Q: What does PET-MAD-S 1.6 (machine-learned potential) give for Lu3AlC2F4 (No. 8)?
A: The volume is 13 A^3/atom.

Q: What does LDA give for Zn2PCl2 (C2/m)?
A: The volume is 20 A^3/atom.

In experiments on unstrained RhSn2 (I4/mcm), the volume is 19.25 Å³/atom (diffraction).
Q: What does MACE-MPA-0 (machine-learned potential) give for RhSn2 (I4/mcm) (+2% biaxial strain in the (110) plane)?
A: The volume is 21 A^3/atom.

Task: estimate the r²SCAN+D3(BJ) result for LaPt2Zn3 (P6/mmm).
Answer: volume 18 A^3/atom

Q: What does PET-OMAD-S (machine-learned potential) give for InSiP (No. 160)?
A: The volume is 23 A^3/atom.

Task: estimate the GGA-PBEsol result for TlAuI2 (No. 12).
Answer: volume 39 A^3/atom

Task: estimate the r²SCAN result for Ti3NbCN3 (No. 99).
Answer: volume 10 A^3/atom

Q: What does MS2 give for γ-SrRh2As2?
A: The volume is 20 A^3/atom.

Q: What does r²SCAN give for Al5PSb4 (No. 160) (under an applied pressure of 4.5 GPa)?
A: The volume is 26 A^3/atom.

Q: What does optB86b-vdW give for VWCo2Sb2 (No. 115)?
A: The volume is 17 A^3/atom.

Task: estimate the r²SCAN result for TiIrCoAl (No. 216).
Answer: volume 13 A^3/atom

Q: What does LDA give for InGa3N4 (P-43m)?
A: The volume is 12 A^3/atom.

Task: estimate the GGA-PBEsol result for Rb2Sc2F4Br3Cl (I4mm) (-1.5% biaxial strain in the (001) plane).
Answer: volume 24 A^3/atom

Q: What does GGA-PBEsol give for MgZn2O3 (No. 119) ((001) biaxial strain, ε = +1%)?
A: The volume is 12 A^3/atom.

Task: estimate the r²SCAN+D3(BJ) result for Hf3S4Te2 (No. 12) ((100) biaxial strain, ε = +2%).
Answer: volume 27 A^3/atom

Task: estimate the MN15 result for SrClBr (P4/nmm).
Answer: volume 31 A^3/atom

In experiments on Si3N4 (P63/m), the volume is 10.40 Å³/atom (295 K, diffraction).
Q: What does AM05 give for gamma-Si3N4?
A: The volume is 8 A^3/atom.

Q: What does r²SCAN+SOC give for RhAgCu2 (Pmm2)?
A: The volume is 14 A^3/atom.

Q: What does r²SCAN give for MgPO3 (No. 148)?
A: The volume is 9 A^3/atom.

Task: estimate the BLYP result for Cu2ZnBr4 (No. 121).
Answer: volume 29 A^3/atom

Q: What does PET-OMAD-S (machine-learned potential) give for In3BP4 (P-4m2)?
A: The volume is 21 A^3/atom.

Q: What does MACE-MPA-0 (machine-learned potential) give for La2Zn2GeSn (P-6m2)?
A: The volume is 25 A^3/atom.

Task: estimate the HSE06 result for Mo2Cr3Fe (No. 166).
Answer: volume 12 A^3/atom

Task: estimate the SCAN+rVV10 result for ScGaN2 (No. 26).
Answer: volume 13 A^3/atom